## L12 TiCo₃ in Pm-3m, (001) in-plane biaxial strain of +1.5%
AM05+SOC results
net moment: 0.67 μB per atom

## MnCo3 in R-3m
HSE06 results
net moment: 2.50 μB per atom
observed: Co0.75Mn0.25 (alloy, Fm-3m): saturation moment per atom = 0.5 μB (magnetisation)

## CdCoOS in P4/nmm
WC results
net moment: 0.20 μB per atom

## YMnSi in P4/nmm
revTPSS results
net moment: 0.65 μB per atom

## B2 MnZn
v2-sregTM results
net moment: 1.72 μB per atom

## TiFeNiAl in F-43m, (001) in-plane biaxial strain of +1.5%
LAK results
net moment: 0.25 μB per atom

## MnVCo₆In₄ in C2/m
BLYP results
net moment: 0.52 μB per atom

## CoNi₂Ga in P4/mmm, in the unit cell of PtNi₂Ga
LAK results
net moment: 0.63 μB per atom

## CoAu₂CuSn₂ in Immm, +1.5% strain applied along the [100] axis
TASK results
remark: not the ground state; doubtful: the run may have ended in a false, metastable or unconverged electronic or spin state
net moment: 0.26 μB per atom

## ScTi in P-6m2, (3+3) SL
LDA results
net moment: 0.00 μB per atom

## Zn₃CoN in P4/mmm
HSE06 results
net moment: 0.21 μB per atom

## MnAlIn in Imma
HSE03 results
remark: not the ground state
net moment: 1.16 μB per atom

## Co2AgGa2 in P-3m1
HSE06 results
net moment: 0.78 μB per atom

## EuOH in R-3m
optPBE-vdW results
net moment: 2.00 μB per atom

## Fe3Pt3Sb2As in P-6, on the lattice of Fe3Ni3Sb2As
GGA-PBEsol results
net moment: 0.68 μB per atom

## Co₃In₂B₂ in Cmmm
r²SCAN results
net moment: 0.42 μB per atom

## Mn₂Ni₃Ag in P4/mmm
WC results
net moment: 1.42 μB per atom

## MgCdVO₄ in Cm
LDA results
net moment: 0.14 μB per atom

## Tl₂MnSnSe₄ in I-42m
HSE06 results
net moment: 0.00 μB per atom

## MnMoCo2 in P4/mmm
GGA-PBEsol results
net moment: 0.27 μB per atom

## TiMnTe4 in P-3m1, at 1 GPa
PBEsol+SOC results
net moment: 0.46 μB per atom

## RuNO₂F₆ in Cmmm
optPBE-vdW results
net moment: 0.30 μB per atom

## nickel orthosilicate spinel, (111) in-plane biaxial strain of -1.5%
PBEsol+SOC results
net moment: 0.57 μB per atom

## CaHgNi₄ in F-43m
r²SCAN results
net moment: 0.24 μB per atom